We ran DD-RSH-CAM with spin-orbit coupling on Ca3 Ge1 O5 [P4/ncc] and found that its calculated VBM–CBM gap is 6.7 eV.

When N3 Pt6 Ru3 Ti7 [Pm-3m] is calculated with r²SCAN, the calculated VBM–CBM gap is 0.0 eV.

When Ba2FeTiO6 [I4/mmm] is calculated with HSE, the calculated VBM–CBM gap is 1.8 eV.

Experiment gives Cd5 O6 Zn1 (alloy, Fm-3m) an optical gap of 2.88 eV (film, optical absorption). When Cd5 O6 Zn1 [C2/m] is calculated with HSE, the calculated VBM–CBM gap is 1.0 eV.